Computed values

## CuVSe2 (space group I-42d, No. 122)
r2SCAN results
mean atomic volume: 21.9 Å3/atom

## β-Ca2SiO4
HSE06 results
mean atomic volume: 12.3 Å3/atom
experiment: volume = 12.32 Å³/atom (diffraction)

## LuIr4B4 (space group P42/n, No. 86)
r2SCAN results
mean atomic volume: 12.6 Å3/atom

## LiCoP2O7 (space group P21, No. 4)
r2SCAN+U results
mean atomic volume: 11.6 Å3/atom

## Cs2AgCuBr6 (space group I4/mmm, No. 139)
HSEsol results
mean atomic volume: 30.9 Å3/atom

## LuOsIrB2 (space group C2/c, No. 15)
r2SCAN results
mean atomic volume: 14.3 Å3/atom

## LaNi2Al5 (space group Immm, No. 71)
PBE results
mean atomic volume: 17.3 Å3/atom

## GeC4F2 (space group P21, No. 4)
r2SCAN+rVV10 results
mean atomic volume: 13.7 Å3/atom

## LaCo4Ni (space group P-6m2, No. 187)
PBE results
mean atomic volume: 14.5 Å3/atom

## Bi2ZnTiO6 (space group P4mm, No. 99)
HSE06+D3 results
mean atomic volume: 13.2 Å3/atom

## CmB3C3 (space group Pm-3n)
r2SCAN results
mean atomic volume: 8.2 Å3/atom

## wolframite-type MnReO4
r2SCAN+rVV10 results
mean atomic volume: 11.0 Å3/atom

## Mn2O3 (space group C2/m, No. 12)
r2SCAN+U results
mean atomic volume: 10.9 Å3/atom
experiment: Mn2O3 (Ia-3): volume = 10.43 Å³/atom (diffraction)

## Fe2SeS (space group P4mm, No. 99)
r2SCAN+rVV10 results
mean atomic volume: 19.6 Å3/atom

## Ca3Sb2 (space group P-3m1)
r2SCAN+rVV10 results
mean atomic volume: 33.3 Å3/atom

## TlMn2FeSe4 (space group P2)
r2SCAN results
mean atomic volume: 29.0 Å3/atom

## VMnB2 (space group Pmc21, No. 26)
r2SCAN results
mean atomic volume: 8.8 Å3/atom

## RbBaSi4 (space group C2221, No. 20)
r2SCAN results
mean atomic volume: 25.7 Å3/atom

## Tl3VF6 (space group R-3m, No. 166)
r2SCAN+U results
mean atomic volume: 19.3 Å3/atom

## La6In2ON (space group Fm-3m, No. 225)
r2SCAN results
mean atomic volume: 26.7 Å3/atom

## NaMn7O12 (space group Im-3)
r2SCAN results
mean atomic volume: 9.7 Å3/atom

## Ni4FeO5 (space group C2/m, No. 12)
r2SCAN+U results
mean atomic volume: 9.4 Å3/atom

## TlCdCrF5 (space group Pmmm)
r2SCAN+U results
mean atomic volume: 18.9 Å3/atom

## BeB2O4 (space group Cc, No. 9), NSP calculation
r2SCAN results
mean atomic volume: 7.1 Å3/atom